DFT results

Calculations on TmPt3 (space group Pm-3m) with MACE-MPA-0 (a learned potential that was trained on PBE), at its own relaxed structure and not DFT's yield a formation energy of -1.08 eV per atom. Measurements on it find a formation enthalpy of -364 kJ/mol (give or take 0.022, by direct synthesis calorimetry). Calculations on BaV2O6·H2O (space group P212121) with r2SCAN+D3 yield an isotropic shear modulus of 18.4 GPa, an isotropic Young's modulus of 47.1 GPa, an isotropic Poisson's ratio of 0.276, an elastic constant C11 of 61.7 GPa, an elastic constant C12 of 31.4 GPa and an elastic constant C13 of 24.9 GPa. With BLYP, we obtain for CuAl2-type iron digermanide (remark: in its own antiferromagnetic order) a magnetic moment of 0.00 μB per atom. With HSEsol, we obtain for columbite-type magnesium niobate a static dielectric constant of 20.3. As measured, it has a static permittivity of 21.7 (powder, microwave dielectric measurement). With rVV10, we obtain for indium(I) iodide (space group Cmcm) a lattice constant a of 4.828 Å, a lattice constant b of 12.949 Å and a lattice constant c of 4.909 Å. Measurements on it find a = 4.75, b = 12.76, c = 4.91 Å (diffraction, on the paper's own axes). Calculations on manganese tetraboride (space group P21/c) with RPBE yield a bulk modulus of 263 GPa. Experiment gives it a bulk modulus of 254 GPa (monoclinic, Peierls-distorted, synchrotron powder X-ray diffraction in diamond anvil cell). With B3LYP, we obtain for 2H-tin disulfide (remark: it relaxed far from the starting structure) a formation energy of -0.34 eV per atom. In experiments on SnS2 (P-3m1), the formation enthalpy is -36.7 kcal/mol (berndtite). With B3LYP, we obtain for PdGa (space group P213) a lattice constant a of 5.019 Å. Experiment gives PdGa (P213) a = 4.897 Å (295 K, Guinier powder X-ray diffraction). With BLYP, we obtain for B2 zirconium cobalt (space group Pm-3m) a volume of 16.9 Å³ per atom. Experimentally, it has a volume of 16.09 Å³/atom (diffraction). With vdW-DF2, we obtain for ilmenite cobalt(II) titanate a calculated least direct gap of 0.62 eV. Calculations on orthorhombic I (space group Cmce) with PBE0 yield a Debye temperature of 77.0 K. Measurements on I (Cmce) find a Debye temperature of 106 K (measured at about half the Debye temperature). Calculations on Tl3AsSe3 (space group R3m) with r2SCAN0 yield an elastic constant C33 of 23.9 GPa, an elastic constant C44 of 6.3 GPa and an elastic constant C66 of 6.5 GPa. Experimentally, it has a C33 of 37.2 GPa (acoustic velocity) and a C44 of 8.15 GPa (acoustic velocity). Calculations on bcc iron with vdW-DF3-opt2 yield a spin moment of Fe of 2.18 μB. When it is measured, the ordered moment is 2.2 μB (for Fe, neutron scattering). With BLYP, we obtain for Bi3(TeO6)(BO3) (space group P63) a calculated least direct gap of 2.65 eV. Calculations on hübnerite (manganese tungstate) with PBE+U yield a formation energy of -2.25 eV per atom. As measured, MnWO4 (P2/c) has a formation enthalpy of -1305 kJ/mol (monoclinic, 298 K). With revTPSS, we obtain for K2AgIn3Se6 (space group C2/c) a formation energy of -0.75 eV per atom. Calculations on antifluorite rubidium sulfide with hybrid DFT (HSE06) yield a lattice constant a of 7.783 Å. Measurements on it find a = 7.65 Å (antifluorite). With HSEsol, we obtain for K3B6O10Cl (space group R3m) a calculated least direct gap of 6.89 eV. Calculations on P-phase sodium niobate (space group Pbcm) with revTPSS yield a lattice constant a of 5.532 Å, a lattice constant b of 5.599 Å and a lattice constant c of 15.561 Å. Measurements on it find a = 3.915 Å (perovskite, on the paper's own axes). With revPBE, we obtain for NbSe3 (space group P21/m) (remark: it relaxed far from the starting structure) a magnetic moment of 0.00 μB per atom. With r2SCAN0, we obtain for scheelite-type NaIO4 (space group I41/a) a lattice constant a of 5.290 Å and a lattice constant c of 11.711 Å. Experiment gives NaIO4 (I41/a) a = 5.32, c = 11.93 Å (scheelite type). With B3LYP, we obtain for 211 MAX phase Nb2AlC a formation energy of -0.61 eV per atom. With AM05, we obtain for Na3Li(SO4)2·6H2O (space group R3c) an elastic constant C33 of 48.8 GPa, an elastic constant C44 of 13.1 GPa and an elastic constant C66 of 15.6 GPa. Calculations on KV4O10 (space group Cmcm) with r2SCAN+D4 (remark: in its own antiferromagnetic order) yield a magnetic moment of 0.00 μB per atom. With RPA, we obtain for tricobalt tetrasulfide (space group Fd-3m) (at the r2SCAN geometry) a cohesive energy of 3.85 eV per atom. With r2SCAN+D4, we obtain for TmPO4 (space group I41/amd) a volume of 11.4 Å³ per atom. In experiments on TmPO4 (I41/amd), the volume is 11.62 Å³/atom (diffraction). With DFT-PBE, we obtain for antifluorite sodium selenide (space group Fm-3m) a calculated least direct gap of 2.00 eV. Calculations on α-tin with HSEsol yield an isotropic shear modulus of 28.3 GPa, an isotropic Young's modulus of 70.9 GPa, an isotropic Poisson's ratio of 0.252, an elastic constant C11 of 74.5 GPa, an elastic constant C12 of 34.3 GPa and an elastic constant C13 of 34.3 GPa. In experiments on it, the C11 is 69 GPa (gray tin, 300 K) and the C12 is 29.3 GPa (gray tin, 300 K). In experiments on Sn (I41/amd), the shear modulus is 20.8 GPa (polycrystal, rolled) and the Young's modulus is 49.9 GPa (cast). In experiments on Sn (tetragonal, I41/amd), the Poisson's ratio is 0.33 (298 K). Calculations on Tl2Hg3S4 (space group C2/c) (after r2SCAN+rVV10 structural relaxation) with G0W0@r2SCAN yield a calculated band gap of 2.48 eV. Experiment gives it an optical gap of 2.05 eV (at an unstated temperature). Calculations on RbPSe6 (space group Pca21) with DFT-PBE yield a calculated least direct gap of 1.87 eV. Calculations on cesium triborate (space group P212121) (at the r2SCAN geometry) with B3LYP yield a calculated band gap of 7.50 eV. When it is measured, the optical gap is 7.42 eV (absorption edge). With DFT-PBEsol, we obtain for cubic Laves phase YFe2 a formation energy of -0.06 eV per atom.